First-principles data

When NbSi2 (P6222) is measured, the volume is 14.60 Å³/atom (diffraction). When C40 NbSi2 [#180] is calculated with r²SCAN+D4, the atomic volume is 14.4 A^3/atom.